Calculated properties

Ba6Al4(B6O13)(B6O14)(BO3)2 in P-1 was studied in r2SCAN+D3, where its enthalpy of formation equals -2.98 eV/atom.
Within SCAN, LuSi in Cmcm is found to have an enthalpy of formation of -0.82 eV/atom.
Within r²SCAN, SrTa2O6 in Pnma is found to have an enthalpy of formation of -3.30 eV/atom.
In experiments on KI (Fm-3m), the formation enthalpy is -327.6 kJ/mol, or -1.698 eV/atom (NaCl type, 298 K). rocksalt potassium iodide was studied in LDA, where its enthalpy of formation equals -1.49 eV/atom.
Within BEEF-vdW, Tb4GaSbS9 in Aea2 is found to have an enthalpy of formation of -1.59 eV/atom.
Measurements on AuIn2 (Fm-3m) find a formation enthalpy of -18 kcal/mol (298.15 K). Within RPBE, AuIn2 in Fm-3m is found to have an enthalpy of formation of -0.24 eV/atom.
Measurements on Th3N4 (R-3m) find a formation enthalpy of -1300 kJ/mol, or -1.93 eV/atom (298 K). trithorium tetranitride in R-3m was studied in r2SCANh, where its enthalpy of formation equals -1.87 eV/atom.
When KIO3 (P1) is measured, the formation enthalpy is -501.4 kJ/mol (298 K). rhombohedral potassium iodate was studied in PBE+D3, where its enthalpy of formation equals -1.00 eV/atom.
Within r2SCAN0, barium lithium fluoride in Pm-3m is found to have an enthalpy of formation of -3.88 eV/atom.
When LaS (Fm-3m) is measured, the formation enthalpy is -456 kJ/mol (298 K). Within SCAN, B1 lanthanum monosulphide is found to have an enthalpy of formation of -2.43 eV/atom.
In the lab, GaRu (Pm-3m) shows a formation enthalpy of -70.8 kJ/mol (give or take 0.024, by direct synthesis calorimetry). B2 GaRu in Pm-3m was studied in PBE+D3, where its enthalpy of formation equals -0.33 eV/atom.
Within r²SCAN, B21W5 in P6_3/m is found to have an enthalpy of formation of -0.23 eV/atom.
Within revPBE+D3, MnV2O4 in Fd-3m (remark: D3 may have made this false) is found to have an enthalpy of formation of -1.98 eV/atom.
Experimentally, Ca3Al2Si3O12 (Ia-3d) has a formation enthalpy of -6640 kJ/mol, or -3.4409 eV/atom (grossular, 298 K). Ca3Al2Si3O12 in Ia-3d was studied in revPBE, where its enthalpy of formation equals -2.84 eV/atom.
Measurements on MgI2 (P-3m1) find a formation enthalpy of -86 kcal/mol (298 K). Within r2SCANh, CdI2-type magnesium diiodide in P-3m1 is found to have an enthalpy of formation of -1.27 eV/atom.
In experiments on BaBr2 (Pnma), the formation enthalpy is -180.4 kcal/mol (298 K). orthorhombic barium dibromide in Pnma was studied in AM05, where its enthalpy of formation equals -2.21 eV/atom.
In experiments on ErPO4 (I41/amd), the formation enthalpy is -1985 kJ/mol (powder, 298 K, oxide-melt drop solution calorimetry). Within PBE0, erbium(III) phosphate in I4_1/amd is found to have an enthalpy of formation of -3.22 eV/atom.
In experiments on Cu3Sn (ε), the formation enthalpy is -31 kJ/mol, or -0.081 eV/atom (298 K). epsilon-Cu3Sn in Cmcm was studied in rVV10, where its enthalpy of formation equals 0.04 eV/atom.
Within HSE, Heusler AlPd2Zr in Fm-3m is found to have an enthalpy of formation of -0.94 eV/atom.
Within vdW-DF3-opt2, KY(TeO3)2 in Pnma is found to have an enthalpy of formation of -2.03 eV/atom.
Within rev-vdW-DF2, B11Ba4FO20 in Cmc2_1 is found to have an enthalpy of formation of -2.83 eV/atom.
In experiments on O8Te3Zn2 (C2/c), the formation enthalpy is -1722 kJ/mol (powder, 298.15 K, acid-solution calorimetry in 5 N HCl). zincospiroffite (O8Te3Zn2) was studied in RPBE (remark: it relaxed far from the starting structure), where its enthalpy of formation equals -1.02 eV/atom.
Experimentally, IrSc (Pm-3m) has a formation enthalpy of -180 kJ/mol (give or take 0.031, by direct synthesis calorimetry). Within rev-vdW-DF2, B2 IrSc is found to have an enthalpy of formation of -1.06 eV/atom.
Within HSE, Ba6BiB3S12 in P21/c is found to have an enthalpy of formation of -1.55 eV/atom.